{"formula": "Nb2SC MAX phase", "sg": "P63/mmc", "xc": "DFT-r2SCAN", "electronic DOS in a window of about ±0.2 eV centered on the Fermi energy [states/eV per atom]": 0.421}
{"formula": "B19 TiPt", "sg": "Pmma", "xc": "DFT (LDA)", "electronic DOS in a window of about ±0.2 eV centered on the Fermi energy [states/eV per atom]": 1.008, "average band velocity magnitude at EF [10⁵ m/s]": 3.420}
{"formula": "WRu2Ag", "sg": "Fm-3m", "xc": "DFT-PBEsol", "electronic DOS in a window of about ±0.2 eV centered on the Fermi energy [states/eV per atom]": 0.939, "average band velocity magnitude at EF [10⁵ m/s]": 3.322, "GH [GPa]": 64.42, "Young's modulus E in the Hill approximation [GPa]": 179.4, "single-crystal elastic constant C11 [GPa]": 298.3, "single-crystal elastic constant C12 [GPa]": 266.7}
{"formula": "HfPt2Sn", "sg": "Fm-3m", "case": "in the HfNi2Sn lattice", "xc": "DFT-r2SCAN", "electronic DOS in a window of about ±0.2 eV centered on the Fermi energy [states/eV per atom]": 0.427, "average band velocity magnitude at EF [10⁵ m/s]": 6.992}
{"formula": "Ti2AlN", "sg": "P63/mmc", "xc": "WC", "electronic DOS in a window of about ±0.2 eV centered on the Fermi energy [states/eV per atom]": 0.464}
{"formula": "Rh3Pt", "sg": "P-6m2", "xc": "DFT-PBEsol", "electronic DOS in a window of about ±0.2 eV centered on the Fermi energy [states/eV per atom]": 1.771, "average band velocity magnitude at EF [10⁵ m/s]": 3.523, "isotropically averaged Drude plasma energy [eV]": 7.409, "bare in-plane plasma frequency ωp,ab [eV]": 7.161, "ωp ∥ c [eV]": 7.882, "direction-averaged ρλ [10⁻¹⁶ Ω m²]": 4.165}
{"formula": "epsilon-TiH2", "xc": "LDA (VWN)", "electronic DOS in a window of about ±0.2 eV centered on the Fermi energy [states/eV per atom]": 0.409}
{"formula": "hcp Sc", "xc": "DFT (LDA)", "electronic DOS in a window of about ±0.2 eV centered on the Fermi energy [states/eV per atom]": 1.824, "average band velocity magnitude at EF [10⁵ m/s]": 2.634}
{"formula": "CsCl-type CuY", "xc": "DFT (LDA)", "electronic DOS in a window of about ±0.2 eV centered on the Fermi energy [states/eV per atom]": 0.571, "average band velocity magnitude at EF [10⁵ m/s]": 5.958}
{"formula": "δ′-NbN", "sg": "P63/mmc", "case": "(0001) plane strained biaxially by -2.4%", "xc": "DFT-r2SCAN", "electronic DOS in a window of about ±0.2 eV centered on the Fermi energy [states/eV per atom]": 0.156, "average band velocity magnitude at EF [10⁵ m/s]": 4.354, "strain energy [meV atom⁻¹]": 30.70, "mean in-plane normal stress in the tension-positive convention [GPa]": -20.04}
{"formula": "rock-salt YS", "xc": "DFT (LDA)", "electronic DOS in a window of about ±0.2 eV centered on the Fermi energy [states/eV per atom]": 0.426, "average band velocity magnitude at EF [10⁵ m/s]": 9.230, "GH [GPa]": 52.84, "Young's modulus E in the Hill approximation [GPa]": 136.9, "single-crystal elastic constant C11 [GPa]": 281.3, "single-crystal elastic constant C12 [GPa]": 26.34, "experiment": "shear modulus = 48.88 GPa (NaCl type, polycrystal), Young's modulus = 125.5 GPa (single crystal, isotropic average of ultrasonic single-crystal elastic constants), C11 = 250 GPa, C12 = 20 GPa"}
{"formula": "Y2C", "sg": "R-3m", "xc": "PW91", "electronic DOS in a window of about ±0.2 eV centered on the Fermi energy [states/eV per atom]": 0.931, "average band velocity magnitude at EF [10⁵ m/s]": 2.204}
{"formula": "TaB2", "sg": "P6/mmm", "case": "in the HfB2 lattice", "xc": "DFT-PBEsol", "electronic DOS in a window of about ±0.2 eV centered on the Fermi energy [states/eV per atom]": 0.375, "average band velocity magnitude at EF [10⁵ m/s]": 7.989}
{"formula": "NbRu2Al", "sg": "P4/mmm", "xc": "DFT-PBEsol", "electronic DOS in a window of about ±0.2 eV centered on the Fermi energy [states/eV per atom]": 0.312, "average band velocity magnitude at EF [10⁵ m/s]": 4.402, "GH [GPa]": 119.3, "Young's modulus E in the Hill approximation [GPa]": 307.1, "single-crystal elastic constant C11 [GPa]": 398.3, "single-crystal elastic constant C12 [GPa]": 161.0}
{"formula": "gamma-TiAl", "case": "uniaxial [110] strain of +2%", "xc": "DFT (LDA)", "electronic DOS in a window of about ±0.2 eV centered on the Fermi energy [states/eV per atom]": 0.916, "average band velocity magnitude at EF [10⁵ m/s]": 3.680, "isotropically averaged Drude plasma energy [eV]": 4.866, "direction-averaged ρλ [10⁻¹⁶ Ω m²]": 8.696, "strain energy [meV atom⁻¹]": 2.293, "uniaxial tensile stress (negative in compression) [GPa]": 2.356}
{"formula": "TaW2Ti", "sg": "Pmmm", "xc": "DFT-PBE", "electronic DOS in a window of about ±0.2 eV centered on the Fermi energy [states/eV per atom]": 1.229, "average band velocity magnitude at EF [10⁵ m/s]": 4.538}
{"formula": "TiNbCu2", "sg": "Pmmm", "xc": "WC", "electronic DOS in a window of about ±0.2 eV centered on the Fermi energy [states/eV per atom]": 0.907, "average band velocity magnitude at EF [10⁵ m/s]": 3.940}
{"formula": "LaIn3", "sg": "Pm-3m", "xc": "DFT (LDA)", "electronic DOS in a window of about ±0.2 eV centered on the Fermi energy [states/eV per atom]": 0.497}
{"formula": "Ru2IrNi", "sg": "P-6m2", "xc": "DFT (LDA)", "electronic DOS in a window of about ±0.2 eV centered on the Fermi energy [states/eV per atom]": 1.005, "average band velocity magnitude at EF [10⁵ m/s]": 4.140}
{"formula": "YTe", "sg": "P-6m2", "xc": "DFT-r2SCAN", "electronic DOS in a window of about ±0.2 eV centered on the Fermi energy [states/eV per atom]": 1.284, "average band velocity magnitude at EF [10⁵ m/s]": 2.819}
{"formula": "body-centered cubic Li", "case": "(001) plane strained biaxially by -1.6%", "xc": "DFT (LDA)", "electronic DOS in a window of about ±0.2 eV centered on the Fermi energy [states/eV per atom]": 0.480, "average band velocity magnitude at EF [10⁵ m/s]": 8.194, "isotropically averaged Drude plasma energy [eV]": 6.834, "bare in-plane plasma frequency ωp,ab [eV]": 6.856, "ωp ∥ c [eV]": 6.792, "direction-averaged ρλ [10⁻¹⁶ Ω m²]": 8.997, "experiment": "unstrained Li (Im-3m): plasma energy = 6.4 eV (Drude fit to optical data)"}
{"formula": "LaNi2P2", "sg": "I4/mmm", "xc": "DFT-PBEsol", "electronic DOS in a window of about ±0.2 eV centered on the Fermi energy [states/eV per atom]": 0.364, "isotropically averaged Drude plasma energy [eV]": 4.024, "bare in-plane plasma frequency ωp,ab [eV]": 3.825, "ωp ∥ c [eV]": 4.394, "direction-averaged ρλ [10⁻¹⁶ Ω m²]": 15.25, "basal-plane ρλ [10⁻¹⁶ Ω m²]": 16.98}
{"formula": "PdMg", "sg": "Pm-3m", "case": "in the PdIn lattice", "xc": "DFT-r2SCAN", "electronic DOS in a window of about ±0.2 eV centered on the Fermi energy [states/eV per atom]": 0.412, "average band velocity magnitude at EF [10⁵ m/s]": 6.700, "isotropically averaged Drude plasma energy [eV]": 7.672, "direction-averaged ρλ [10⁻¹⁶ Ω m²]": 8.397}
{"formula": "PtAl", "sg": "I41/amd", "case": "in the PtCu lattice", "xc": "PBE+SOC", "electronic DOS in a window of about ±0.2 eV centered on the Fermi energy [states/eV per atom]": 0.235, "average band velocity magnitude at EF [10⁵ m/s]": 8.447}